Computed values

K2HgF6 (Fm-3m, #225) by r²SCAN => D_calc 4.528 g/cm3, mean distance to the closest neighbouring atom 2.278 Å, unit-cell parameter a 8.321 Å, ⟨d⟩ from the K site to its 12 NNs 2.942 Å
VB (I4_1/amd, #141), at 10 GPa by SG4 => N(E) within ~0.2 eV of E_F 0.319 states/eV per atom
Sc4Pt2PdNi (R-3m, #166), at 8 GPa by r²SCAN => calculated electronic band gap 0.0 eV
NaAgZn2F6 (P4/mmm) by GGA-PBEsol => electron band mass 0.49 m0
C5H4N2O3S2 (P-1, #2), -2.4% biaxial strain in the (001) plane by r²SCAN => calculated electronic band gap 2.3 eV
Ti8Ru3Pd (P4/mmm, #123) by GGA-PBEsol => unit-cell parameter a 3.055 Å, lattice parameter c 19.22 Å, D_calc 7.337 g/cm3, mean distance to the closest neighbouring atom 2.648 Å
Ga4Al3P6As (R3m, #160), -1% biaxial strain in the (10-10) plane by r²SCAN => hole effective mass (harmonic mean over directions) 0.341 m0, strain energy 2.506 meV/atom, average in-plane stress (tensile positive) -1.893 GPa
CrCdO6I (P-31c, #163), no spin by GGA-PBEsol => volume 12 Å³/atom
Ti6CrSb2 (Amm2, #38), at 6 GPa by r2SCAN-L (remark: doubtful: the average over energy may be far from the value at the Fermi level itself, and can even change the other way) => N(E) within ~0.2 eV of E_F 1.051 states/eV per atom
Nb2WSi3C6 (P3m1, #156), +1% uniaxial strain along [1-100] by r²SCAN => N(E) within ~0.4 eV of E_F 0.264 states/eV per atom, strain energy 1.111 meV/atom, uniaxial stress σ (positive in tension) 3.025 GPa
LiMgIr4Sn4 (Pmm2, #25), +1.5% biaxial strain in the (001) plane, other dimensions held by GGA-PBEsol => N(E) within ~0.2 eV of E_F 0.445 states/eV per atom, average in-plane stress (tensile positive) 4.240 GPa
Fe3Sn (P6_3/mmc, #194), +0.5% biaxial strain in the (10-10) plane by r²SCAN => volume 14 Å³/atom; vs measured: unstrained Fe3Sn (P63/mmc): volume = 13.98 Å³/atom (diffraction)
Rb2NbBr2I4 (I4/mmm, #139) by TASK (remark: doubtful: a missing or small moment may come from starting with too little spin, or none) => calculated electronic band gap 0.0 eV
CrCo3 (Pm-3m, #221) by GGA-PBEsol => volume 10 Å³/atom
LaCuGe (P6_3/mmc, #194) by PET-OMat-S (machine-learned potential) => ΔE_f -0.7 eV per atom
BaMg2Hg3O6 (C2/m, #12) by r²SCAN => hole effective mass (harmonic mean over directions) 2.563 m0, polycrystalline shear modulus in the Voigt-Reuss-Hill approximation 26.20 GPa, E_VRH 70.87 GPa, Poisson's ratio (Voigt–Reuss–Hill average) 0.352, longitudinal wave velocity of the polycrystalline aggregate 3.880 km s⁻¹